DFT results

We ran HSE06 on SrMgSn (Pnma) (remark: doubtful: it includes the strain energy of another functional's geometry) and found that its formation energy is -0.63 eV/atom. We ran rVV10 on Sn2HfF8 (C2/m) and found that its formation energy is -3.08 eV/atom. We ran PET-OMat-S (machine-learned potential) on CrAg3Se4 (P-43m) and found that its formation energy is -0.21 eV/atom. We ran PBEsol on Ba3Y2O6 (I4/mmm) and found that its formation energy is -3.06 eV/atom. We ran HSE06 on BeGeN2 (I-42d) and found that its formation energy is -0.68 eV/atom. We ran PET-OMat-S (machine-learned potential) on MoCo5Pt6 (Immm) and found that its formation energy is -0.13 eV/atom. We ran PBEsol on Cu2GeSe3 (Cc) and found that its formation energy is -0.22 eV/atom. Experimentally, it has a formation enthalpy of -170 kJ/mol, or -0.3 eV per atom (at 298 K, by electromotive force measurements). We ran PBEsol on Hf3Zr3Zn2O2 (Cm) and found that its formation energy is -1.24 eV/atom. We ran MACE-MPA-0 (machine-learned potential) on AgCuAl2Te4 (I-42m) and found that its formation energy is -0.35 eV/atom. When Ru3CuNiAl5 (Pm) is calculated with PBEsol, the formation energy is -0.64 eV/atom. We ran HSE06 on RuRh2Pt6 (C2/m) (remark: doubtful: it includes the strain energy of another functional's geometry) and found that its formation energy is 0.00 eV/atom. When Nb4N5 (I4/m) is calculated with PBEsol, the formation energy is -1.27 eV/atom. When Au2Ag8Zn (C2/m) is calculated with PET-MAD-S 1.6 (machine-learned potential), the formation energy is -0.03 eV/atom. When YLuCl6 (Fm-3m) is calculated with PET-MAD-S 1.6 (machine-learned potential), the formation energy is -2.54 eV/atom. We ran PBEsol on B2 SmTl and found that its formation energy is -0.47 eV/atom. We ran LDA on Hg3Zn2SeTe4 (Imm2) (remark: doubtful: it includes the strain energy of another functional's geometry) and found that its formation energy is -0.25 eV/atom. We ran PET-OMat-S (machine-learned potential) on ZnIn2Se2S2 (Cmm2) and found that its formation energy is -0.62 eV/atom. When PtAg8 (I4/mmm) is calculated with r²SCAN+SOC (remark: doubtful: it includes the strain energy of another functional's geometry), the formation energy is -0.01 eV/atom. When SrAl2O4 (C2) is calculated with SevenNet-0+D3(BJ) (machine-learned potential), the formation energy is -3.14 eV/atom. In the lab, SrAl2O4 (P21) shows a formation enthalpy of -554.98 kcal/mol (298 K). When Sc4TiIr5 (P4/mmm) is calculated with PET-OMAD-S (machine-learned potential), the formation energy is -0.97 eV/atom. When Ti5Ir6Zn (Immm) is calculated with PET-OMat-S (machine-learned potential), the formation energy is -0.81 eV/atom. We ran HSE06 on Zr2WSi2 (P4/mbm) (remark: doubtful: it includes the strain energy of another functional's geometry) and found that its formation energy is -0.83 eV/atom. When ullmannite-type IrSbS is calculated with LDA (remark: doubtful: it includes the strain energy of another functional's geometry), the formation energy is -0.61 eV/atom. We ran PBEsol on BaPtGa2 (R-3m) and found that its formation energy is -0.68 eV/atom.